Crystal  Symmetry  Functional  Remark  Result  observed
AgNbO3  Pbcm, No. 57  HSE  -  computed minimum direct band gap 3.21 eV; computed band gap in the presence of spin-orbit coupling 3.12 eV  band gap 2.8 eV (polycrystal, UV-vis absorption)
FrRb(O2)2  C2/m, No. 12  HSE  -  computed minimum direct band gap 2.28 eV; computed band gap in the presence of spin-orbit coupling 2.07 eV  -
LiCrMo2O8  P-1, No. 2  HSE  -  computed minimum direct band gap 3.97 eV  -
Li7OF5  Cmcm, No. 63  HSE  -  computed minimum direct band gap 6.29 eV; computed band gap in the presence of spin-orbit coupling 6.28 eV  -
AgGaGeS4  P1, No. 1  HSE  -  computed minimum direct band gap 2.65 eV; computed band gap in the presence of spin-orbit coupling 2.64 eV  AgGaGeS4 (Fdd2): band gap 2.8 eV
Rb3NaU3Se8  C2/m, No. 12  HSE  -  computed minimum direct band gap 2.39 eV  -
Cs3MnH5  I4/mcm, No. 140  HSE  -  computed minimum direct band gap 3.44 eV  -
K3YAc2Te6  C2/m, No. 12  r²SCAN+rVV10  -  computed minimum direct band gap 2.31 eV; computed band gap in the presence of spin-orbit coupling 1.71 eV  -
Co3Mn2Cr3O16  Cm, No. 8  HSE  -  computed minimum direct band gap 2.08 eV  -
NaAgZn2Br6  C2/c, No. 15  HSE  -  computed minimum direct band gap 3.58 eV; computed band gap in the presence of spin-orbit coupling 3.46 eV  -
AgInS2  R3m, No. 160  r²SCAN  -  computed minimum direct band gap 1.27 eV  AgInS2 (chalcopyrite, I-42d): band gap 1.9 eV
La3OsO8  P-1, No. 2  HSE  -  computed minimum direct band gap 1.44 eV  -
CrVSe3  R-3, No. 148  HSE  -  computed minimum direct band gap 0.56 eV  -
C4H8CuN4O8  C2/c, No. 15  HSE  -  computed minimum direct band gap 4.10 eV  -
KAcSeS  R3m  HSE  -  computed minimum direct band gap 3.68 eV; computed band gap in the presence of spin-orbit coupling 3.30 eV; computed smallest same-k valence-to-conduction gap with SOC 3.53 eV  -
Mn2OF3  C2/m, No. 12  HSE  -  computed minimum direct band gap 0.06 eV  -
MgV2O4  P1, No. 1  HSE  -  computed minimum direct band gap 2.47 eV  -
K2HoScS4  P2/m  HSE  4f levels left out  computed minimum direct band gap 2.98 eV  -
YS2  P21/c, No. 14  HSE  -  computed minimum direct band gap 1.99 eV; computed band gap in the presence of spin-orbit coupling 1.12 eV  -
C6H13FO5  P21, No. 4  HSE  -  computed minimum direct band gap 7.22 eV; computed band gap in the presence of spin-orbit coupling 7.21 eV  -
MgF2  Pbcn, No. 60  HSE  -  computed minimum direct band gap 9.66 eV; computed band gap in the presence of spin-orbit coupling 9.66 eV  MgF2 (P42/mnm): band gap 12.0 eV
triclinic Ag2Mo2O7  -  HSE  -  computed minimum direct band gap 3.12 eV; computed band gap in the presence of spin-orbit coupling 3.05 eV  smallest direct gap 2.71 eV (diffuse reflectance), band gap 2.63 eV (diffuse reflectance)
C6H6NO6PZn  P21/m, No. 11  r²SCAN+rVV10  -  computed minimum direct band gap 2.88 eV  -
CdAlSbSe  R3m  HSE  -  computed minimum direct band gap 1.27 eV; computed band gap in the presence of spin-orbit coupling 1.06 eV; computed smallest same-k valence-to-conduction gap with SOC 1.06 eV  -